Ta$_2$Si$_2$N$_5$ in P$\bar{6}$m2; r2SCAN+rVV10; heat of formation: -1.3 eV atom⁻¹
YAsBr$_6$ in R3; HSE06+D3; heat of formation: -1.2 eV atom⁻¹
Sr$_2$ScAsO$_6$ in I4/m; DFT (PBEsol); heat of formation: -2.7 eV atom⁻¹
CaHf$_4$As$_5$ in I4/m; DFT (r2SCAN); heat of formation: -1.2 eV atom⁻¹
Sn4P3S in Pm-3m; DFT (r2SCAN); heat of formation: -0.1 eV atom⁻¹
lautite (CuAsS); HSE06+D3; heat of formation: -0.2 eV atom⁻¹; vs experimental value: formation enthalpy -64.3 kJ/mol, or -0.222 eV per atom (at 298 K, by electromotive force measurements)
Pd$_2$GaAl in P4/mmm; DFT (r2SCAN); heat of formation: -0.7 eV atom⁻¹
RbTaB$_2$O$_6$ in Cm; DFT (r2SCAN); heat of formation: -2.8 eV atom⁻¹
Al$_2$TeO$_6$ in P$\bar{3}$1m; r2SCAN+rVV10; heat of formation: -2.4 eV atom⁻¹
Cs$_2$PaCl$_6$ (cesium hexachloroprotactinate(IV)) in Fm$\bar{3}$m; r2SCAN+rVV10; heat of formation: -2.4 eV atom⁻¹
PdNbSbO5 in Pm; r2SCAN+rVV10; heat of formation: -1.8 eV atom⁻¹
α-alumina; DFT (r2SCAN); heat of formation: -3.3 eV atom⁻¹; vs experimental value: formation enthalpy -1669.8 kJ/mol (α, 298 K)
Ni$_3$CdSnS$_2$ in R$\bar{3}$m; DFT (r2SCAN); heat of formation: -0.4 eV atom⁻¹
Cs$_4$PtH$_4$ in P4/nmm; r2SCAN+rVV10; heat of formation: -0.4 eV atom⁻¹
Ba$_2$AlNbO$_6$ (barium aluminum niobate) in P$\bar{3}$m1; DFT (r2SCAN); heat of formation: -3.2 eV atom⁻¹
Cs2SnH2F4 in I4/mmm; r2SCAN+rVV10; heat of formation: -2.1 eV atom⁻¹
Y$_2$(CN$_2$)$_3$ (yttrium carbodiimide) in C2/m; rev-vdW-DF2; heat of formation: -0.9 eV atom⁻¹
Li$_4$Au$_2$InGe in P$\bar{4}$m2; DFT (r2SCAN); heat of formation: -0.5 eV atom⁻¹
ThRh$_3$C in Pm$\bar{3}$m; DFT (r2SCAN); heat of formation: -0.4 eV atom⁻¹
UNi3B2 in P6/mmm; DFT (r2SCAN); heat of formation: -0.3 eV atom⁻¹
CaPdN in P4/mmm; r2SCAN+rVV10; heat of formation: -0.6 eV atom⁻¹
Ti3TlC in Pm-3m; DFT (PBEsol); heat of formation: -0.5 eV atom⁻¹
MgPd5Al3Si in R3m; DFT (r2SCAN); heat of formation: -0.8 eV atom⁻¹
BaAgCuS$_2$ in P3m1; DFT (r2SCAN); heat of formation: -1.0 eV atom⁻¹
NaLi2Sb in R3m; DFT (r2SCAN); heat of formation: -0.6 eV atom⁻¹
Cs$_7$GaP$_8$O$_{24}$ in P1; r2SCAN+rVV10; heat of formation: -2.4 eV atom⁻¹
CaCo2PtO6 in C2; DFT (r2SCAN); heat of formation: -1.6 eV atom⁻¹
Cu$_3$AuB$_4$Se$_8$ in P$\bar{4}$; DFT (r2SCAN); heat of formation: -0.1 eV atom⁻¹
orthorhombic barium bromide in Pnma; rev-vdW-DF2; heat of formation: -2.3 eV atom⁻¹; vs experimental value: formation enthalpy -757.2 kJ/mol (quoted from a thermochemical compilation)
NaBCl$_4$ in I4$_1$/a; r2SCAN+rVV10; heat of formation: -1.4 eV atom⁻¹
CsCl-type indium monotelluride; r2SCAN+rVV10; heat of formation: -0.1 eV atom⁻¹; vs experimental value: InTe (I4/mcm): formation enthalpy -17.2 kcal/mol (298 K)
SrNiAsH$_2$ in P$\bar{6}$m2; DFT (r2SCAN); heat of formation: -0.6 eV atom⁻¹